Computed values

Q: What does r²SCAN+D4 give for SrInBi2 (P4/mmm)?
A: The cell volume per atom is 30.9 Å^3/atom.

Q: What does GGA-PBEsol give for Pd3S (Cmcm)?
A: The E_form is -0.27 eV/atom.

Q: What does mTASK give for a freestanding sheet of SeTe2 (remark: doubtful)?
A: The valence band maximum below the vacuum level is 5.67 eV.

Task: estimate the rev-vdW-DF2 result for Hf2ZrSnS7Te (Cm) (1 + 1 superlattice).
Answer: average DOS within approximately ±0.4 eV of the Fermi level 0.130 states/eV per atom

Q: What does MN15-L give for SSe6TeTi2Zr2 (Pm) (superlattice period 1 + 1)?
A: The theoretical bandgap is 0.00 eV.

Q: What does GGA-PBEsol give for diniobium carbide (P-3m1)?
A: The cell volume per atom is 13.8 Å^3/atom.

Q: What does DFT-LDA give for a sheet of InSb2Se (two layers, turned 180°, Sb over Se) (remark: doubtful)?
A: The bilayer binding energy is 0.268 J/m².

Task: estimate the PBEsol+D3 result for indium monosulfide (Pnnm) (remark: doubtful: it relaxed to a cell whose proportions differ from the given one's by over 8%).
Answer: cell volume per atom 22.5 Å^3/atom
Experiment gives it a volume of 23.29 Å³/atom (diffraction).

Q: What does PET-OMat-S (machine-learned potential) give for CCrSnV (P-3m1)?
A: The bulk modulus is 122 GPa.

Task: estimate the HSE result for CdHgSe2Te4Zn4 (C222) (superlattice period 1 + 1).
Answer: theoretical bandgap 0.37 eV

Task: estimate the HSE result for Lu2NbO8Ta (C2) (superlattice period 1 + 1).
Answer: effective mass of electrons 3.12 m_e

Q: What does rev-vdW-DF2 give for a freestanding sheet of HISeZr (remark: doubtful)?
A: The EA is 2.90 eV.

Q: What does rVV10 give for PdTeSe (P3m1) (1 + 1 superlattice)?
A: The cell volume per atom is 23.4 Å^3/atom.

Task: estimate the PET-OMat-S (machine-learned potential) result for Sc2MnFeCoAl (P21/m) (1 + 1 superlattice).
Answer: E_form -0.33 eV/atom

Task: estimate the r²SCAN result for ordered Mg0.5Cd0.5Te (Pmmn) (superlattice period 2 + 2).
Answer: average DOS within approximately ±0.4 eV of the Fermi level 0.265 states/eV per atom

Q: What does r²SCAN give for Ti2ON (P4/mmm)?
A: The average DOS within approximately ±0.4 eV of the Fermi level is 0.542 states/eV per atom.

Task: estimate the r²SCAN result for CsCl-type CdNd (remark: doubtful: the cells may be in different spin or electronic states, so their differences needn't come from the stated change).
Answer: average DOS within approximately ±0.4 eV of the Fermi level 2.761 states/eV per atom, spin polarization P close to the Fermi level 76.33 % and maximum spin magnetic moment on a single atom 3.616 Bohr magnetons

Q: What does PET-OMat-S (machine-learned potential) give for ZrIr2Cu (P4/mmm)?
A: The bulk modulus is 211 GPa.

Task: estimate the r²SCAN result for GeIr2Nb2Si (P-6m2).
Answer: average DOS within approximately ±0.4 eV of the Fermi level 0.308 states/eV per atom

Q: What does DD-r²SCANH give for AlInN4Sc2 (Pm)?
A: The theoretical bandgap is 3.29 eV.

Task: estimate the r²SCAN+rVV10 result for Pb3SSeSnTe2 (Pm) (superlattice period 2 + 2) (remark: doubtful: the cells may differ in a second way, such as a distortion that only some of them made, so their differences needn't come from the stated change).
Answer: median ħω of optical transitions 2.488 eV

Q: What does revM06 give for CaBiSbO4 (Cm) (1 + 1 superlattice)?
A: The theoretical bandgap is 4.42 eV.

Task: estimate the GGA-PBEsol result for Co2Ir3Zn3 (Pmmm) (superlattice period 1 + 1).
Answer: cell volume per atom 12.8 Å^3/atom

Q: What does DFT-LDA give for AlOs4 (I4/m)?
A: The average DOS within approximately ±0.4 eV of the Fermi level is 0.958 states/eV per atom.